{"formula": "SnSiCS", "case": "nanosheet, parallel-stacked bilayer, Sn on top of Sn", "xc": "LDA", "remark": "doubtful", "electron affinity [eV]": 3.61}
{"formula": "ordered In0.5Al0.5Sb0.25As0.25P0.5", "sg": "No. 25", "case": "1/1 superlattice", "xc": "RPBE", "mean electron mass [electron masses]": 0.12}
{"formula": "In2GaSe4", "case": "nanosheet, bilayer, 0° twist, Se atop In", "xc": "LDA", "remark": "doubtful", "work function [eV]": 4.49}
{"formula": "Ag2CuAl", "sg": "No. 123", "xc": "PET-OMAD-S (machine-learned potential)", "energy of formation [eV per atom]": -0.07}
{"formula": "cubic CsPbCl3", "sg": "No. 221", "xc": "PET-OMat-S (machine-learned potential)", "energy of formation [eV per atom]": -1.70}
{"formula": "ordered Ga0.5Al0.5As0.5P0.5", "sg": "No. 6", "case": "3/3 superlattice", "xc": "PBEsol", "mean distance from As to its 4 nearest neighbours [Å]": 2.441, "mean distance from P to its 4 nearest neighbours [Å]": 2.375}
{"formula": "IrPt", "sg": "No. 166", "case": "1/1 superlattice", "xc": "LDA (VWN)", "resistivity times mean free path, ρλ (along c) [10⁻¹⁶ Ω m²]": 3.888}
{"formula": "ordered HfSi0.5Ge0.5O4", "sg": "No. 65", "case": "2/2 superlattice", "xc": "PBEsol", "volume [Å³ per atom]": 10.5}
{"formula": "MnBi2Te4", "case": "sheet, two layers, turned 180°, Te over Te", "xc": "PBE+D3(BJ)", "electron affinity [eV]": 4.06}
{"formula": "TiNbCrN3", "sg": "No. 164", "xc": "r2SCAN", "net moment [μB per atom]": 0.43}
{"formula": "MgPtTlSi", "sg": "No. 186", "xc": "PBE", "computed band gap [eV]": 0.00}
{"formula": "H2CaCdO2Cl2", "sg": "P3m1", "case": "1 + 1 superlattice", "xc": "SevenNet-0 (machine-learned potential)", "energy of formation [eV per atom]": -1.68}
{"formula": "ordered KCl0.5I0.25Br0.25", "sg": "No. 10", "case": "1/1 superlattice", "xc": "MACE-MPA-0 (machine-learned potential)", "energy of formation [eV per atom]": -1.89}
{"formula": "ZrTaGe2Si2", "sg": "No. 5", "case": "1/1 superlattice", "xc": "PET-MAD-S 1.6 (machine-learned potential)", "volume [Å³ per atom]": 16.2}
{"formula": "La2MnCoGe2", "sg": "P-4m2", "xc": "PBE", "remark": "doubtful", "largest spin moment on one atom [μB]": 2.051}
{"formula": "AlAs", "sg": "P63mc", "xc": "PBE", "density [g/cm³]": 4.538, "mean distance to the nearest neighbour [Å]": 2.693, "lattice constant a [Å]": 2.866, "lattice constant c [Å]": 10.48, "mean distance from Al to its 4 nearest neighbours [Å]": 2.823, "experiment": "AlAs (phase not stated): density 3760 kg/m³ (4 K)"}
{"formula": "Cd4TeSSe2", "sg": "P3m1", "case": "1 + 1 superlattice", "xc": "r2SCAN+rVV10", "remark": "doubtful: it includes the strain energy of another functional's geometry", "energy of formation [eV per atom]": -0.66}
{"formula": "ZnSiO3", "sg": "C2/m", "xc": "SevenNet-l3i5 (machine-learned potential)", "volume [Å³ per atom]": 9.8, "experiment": "ZnSiO3 (C2/c): volume 11.05 Å³/atom (diffraction)"}
{"formula": "ordered Mo0.5W0.5SSe", "sg": "No. 187", "case": "1/1 superlattice", "xc": "GFN1-xTB (tight binding)", "remark": "doubtful: it relaxed to a cell whose proportions differ from the given one's by over 8%", "hole mass (harmonic mean over directions) [m_e]": 1.087, "shear modulus (Hill average) [GPa]": 33.09, "Young's modulus (Hill average) [GPa]": 82.82, "elastic constant C11 [GPa]": 166.1, "elastic constant C12 [GPa]": 30.85, "elastic constant C13 [GPa]": 10.70}
{"formula": "SnSSe", "case": "nanosheet, bilayer, 180° twist, Se on top of S", "xc": "PBE0@PBE", "computed band gap [eV]": 2.04}
{"formula": "HfSeTe", "case": "nanosheet, parallel-stacked bilayer, Te on top of Te", "xc": "PBE", "remark": "doubtful", "work function [eV]": 4.92}
{"formula": "TaTiNb2Re4", "sg": "P2/m", "case": "1 + 1 superlattice", "xc": "r2SCAN", "mean distance from Ti to its 8 nearest neighbours [Å]": 2.731, "mean distance from Ta to its 8 nearest neighbours [Å]": 2.754}
{"formula": "body-centered cubic V", "xc": "PET-MAD-S 1.6 (machine-learned potential)", "volume [Å³ per atom]": 13.5, "experiment": "volume 13.85 Å³/atom (diffraction)"}
{"formula": "ordered Sc0.25Al0.25In0.5N", "sg": "No. 10", "case": "1/1 superlattice", "xc": "PET-OMat-S (machine-learned potential)", "shear modulus (Hill average) [GPa]": 101.1, "Young's modulus (Hill average) [GPa]": 255.6}
{"formula": "Sb2SeTe2", "case": "nanosheet, bilayer, 0° twist, Se atop Te", "xc": "PBE+D3(BJ)", "remark": "doubtful", "electron affinity [eV]": 4.03}
{"formula": "SnP", "sg": "No. 164", "xc": "revTPSS", "density of states within about 0.4 eV of the Fermi level [states/eV per atom]": 0.227}
{"formula": "MoReS2TeSe", "sg": "Pm", "case": "2 + 2 superlattice", "xc": "PBE+D3(BJ)", "energy of formation [eV per atom]": -0.45}
{"formula": "CaMgAsBr", "sg": "No. 25", "xc": "PBEsol", "mean electron mass [electron masses]": 0.19}
{"formula": "CaCl2", "case": "sheet", "xc": "HSE06@PBE", "ionization potential [eV]": 9.23}
{"formula": "GaAlSbAs", "sg": "Cm", "case": "4 + 4 superlattice", "xc": "HSE06@PBE", "computed band gap [eV]": 1.23}
{"formula": "WTeO6", "sg": "R32", "case": "2 + 2 superlattice", "xc": "r2SCAN", "computed band gap [eV]": 2.21}
{"formula": "In2AlBN4", "sg": "P3m1", "case": "1 + 1 superlattice", "xc": "PET-OMAD-S (machine-learned potential)", "energy of formation [eV per atom]": -0.26}